DFT results

* ilmenite nickel titanium oxide: r2SCAN+U largest local spin moment inside an integration sphere 1.69 Bohr magnetons [measured: ordered moment = 2.25 μB (for Ni)]